MnSi2 (I4/mcm) | OFR2 | volume: 12.3 Å³ per atom
CaSrBiAsO6 (R3) | DFT (PBEsol) | volume: 13.2 Å³ per atom
B1 Ga2 Ir3 (Pmm2) | DFT (PBEsol) | theoretical band gap: 0.00 eV
Pt1 Sn1 Te6 Zr1 (Cm) | DFT-LDA (remark: doubtful: it includes the strain energy of another functional's geometry) | formation energy: -0.40 eV per atom
Cl6 In1 Pb1 Sc1 (P312) | PET-OMat-S (machine-learned potential) | bulk modulus: 14 GPa
Al2 Ge1 O6 Zn1 (R3), with the lattice vectors of ZnAl2SnO6 | DFT (PBEsol) | static dielectric constant: 16.3
Cd1 Hg1 Te4 Zn2 (P3m1) | HSE06 hybrid DFT | lattice constant a: 4.480 Å | lattice constant c: 14.80 Å | density: 6.160 g/cm³ | mean distance to the nearest neighbour: 2.726 Å
Al2 La1 Pt2 (P4/mmm) | MACE-MPA-0 (machine-learned potential) | volume: 19.9 Å³ per atom
Mn2 Ta1 Ti4 V3 (Amm2), +3% [100] uniaxial strain | DFT-LDA | density of states within about 0.2 eV of the Fermi level: 1.461 states/eV per atom
Cd1 Co1 Cu4 O6 (Pmm2) | DFT (PBEsol) (remark: not the ground state) | density of states within about 0.4 eV of the Fermi level: 0.495 states/eV per atom | spin polarisation near the Fermi level: -26.23 % | shear modulus (Hill average): 28.51 GPa | Young's modulus (Hill average): 77.13 GPa | largest spin moment on one atom: 2.356 μB | Poisson's ratio (Hill average): 0.353
As1 Cd1 Ga1 S1 (R3m) | DFT (PBEsol) | theoretical band gap: 0.51 eV
Hf1 La2 Mg1 O6 (R-3) | DD-r2SCANH | theoretical smallest direct gap: 7.294 eV
hexagonal MgB2, shear strain of +1.5% between the [1-100] and [11-20] directions | r2SCAN meta-GGA | density of states within about 0.2 eV of the Fermi level: 0.219 states/eV per atom | mean Fermi velocity: 8.687 10⁵ m/s | energy relative to the unstrained cell: 1.286 meV/atom | shear stress: 2.947 GPa
Be1 Ge1 K2 Te4 (I-4) | rSCAN | formation energy: -0.66 eV per atom
Bi1 Na1 O6 Sc2 (R3) | DFT (PBEsol) (remark: without LO-TO splitting) | highest zone-center phonon: 647 cm⁻¹
B1 Ni1 (Pnma) | DFT (PBEsol) | volume: 7.9 Å³ per atom; vs experimental value: B1 Ni1 (Cmcm): volume = 8.02 Å³/atom (diffraction)
Hf1 O4 Sn1 (Pmmm), with the lattice vectors of SnGeO4 | HISS (remark: without LO-TO splitting) | highest zone-center phonon: 1017 cm⁻¹
Ga1 N4 Sc2 Y1 (C2/m) | vdW-DF3-opt2 | formation energy: -1.51 eV per atom
Al1 B1 Ga2 P4 (P-42m) | HSE06 hybrid DFT | formation energy: -0.41 eV per atom
Rb2GeF2Cl4 (I4/mmm) | HSE06 hybrid DFT | theoretical band gap: 4.56 eV
SrNi2As2 (I4/mmm), +1.5% biaxial strain in the (100) plane | MACE-MPA-0 (machine-learned potential) | energy relative to the unstrained cell: 3.183 meV/atom | mean in-plane stress, positive in tension: 1.829 GPa
Ba2 Bi2 O5 (P4/mmm) | DFT (PBEsol) | volume: 17.8 Å³ per atom
HgGa4P4Te (R3m), on the lattice of HgGa4P4Se | r2SCAN meta-GGA (remark: without LO-TO splitting) | highest zone-center phonon: 389 cm⁻¹
Al2 Se5 (C2/m) | SevenNet-0+D3(BJ) (machine-learned potential) | shear modulus (Hill average): 13.87 GPa | Young's modulus (Hill average): 35.28 GPa | Poisson's ratio (Hill average): 0.272